With DFT (LDA), we obtain for Mo6AgS8 Chevrel phase a formation energy of -0.88 eV per atom. With PBE+U, we obtain for Li3 O6 Sb1 V2 [C2/m] a lattice constant a of 5.367 Å, a lattice constant b of 9.318 Å, a unit-cell edge length c of 5.255 Å and an angle β between the conventional lattice vectors a and c of 109.9 deg. With AM05, we obtain for Al2 N1 P1 [P3m1] (+2% biaxial strain in the (0001) plane) an elastic strain energy of 8.198 meV atom⁻¹ and an average in-plane stress (tensile positive) of 4.311 GPa. With MACE-MPA-0 (machine-learned potential), we obtain for CaZn2 [P6/mmm] (+1% biaxial strain in the (0001) plane) an elastic strain energy of 1.185 meV atom⁻¹ and an average in-plane stress (tensile positive) of 0.859 GPa. Calculations on Ge1 Hf1 S8 Si1 Sn1 [P2] with MACE-MPA-0 (machine-learned potential) yield a modulus of rigidity (Hill average) of 13.06 GPa and a Hill-averaged Young's modulus of 34.26 GPa. Calculations on HfTaNbC3 [P3m1] (-3% uniaxial strain along [0001]) with r²SCAN+rVV10 yield a computed bandgap of 0.00 eV. With GLLB-SC, we obtain for C1 O2 [P3_221] (at 7.5 GPa) an electron effective mass m* of 1.23 m0. With PBE+D3(BJ), we obtain for Ag6GaSb [Pmm2] (remark: doubtful: it includes the strain energy of another functional's geometry) a formation energy of 0.01 eV per atom. Calculations on Ni4GeSi3 [Pm] (+1% biaxial strain in the (001) plane) with GFN1-xTB (tight binding) (remark: doubtful: it relaxed to a cell whose proportions differ from the given one's by over 8%) yield an elastic strain energy of 0.872 meV atom⁻¹ and an average in-plane stress (tensile positive) of 1.158 GPa. Calculations on N2 Si1 Zn1 [R3m] with PET-OMAD-S+D3(BJ) (machine-learned potential) yield a V/N of 10.3 A^3/atom. Calculations on cuprite Cu2O with revPBE yield a compression modulus of 99 GPa. In the lab, Cu2O (Pn-3m) shows a bulk modulus of 112 GPa (cuprite, simple cubic, quoted earlier experiment). With DFT (PBEsol), we obtain for Hf1 O4 Zr1 [P2_1/m] (-1% uniaxial strain along [100]) a distance from Hf to its farthest first-shell neighbor of 2.067 Å and a ⟨ε_⊥⟩ of 0.114 %.